| Compound | Symmetry | System | Method | Volume [Å³/atom] | observed |
|---|---|---|---|---|---|
| Sc<sub>2</sub>O<sub>2</sub>Se | P-3m1 | -3% [0001] uniaxial strain | MS-PBEl | 14.5 | - |
| KAlSe<sub>2</sub> | I4/mcm | - | r2SCAN meta-GGA | 26.2 | - |
| B1 TaC | - | - | r2SCAN+SOC | 11.1 | volume = 11.04 Å³/atom (diffraction) |
| NbSe | P-6m2 | - | MACE-MPA-0 (machine-learned potential) | 17.6 | - |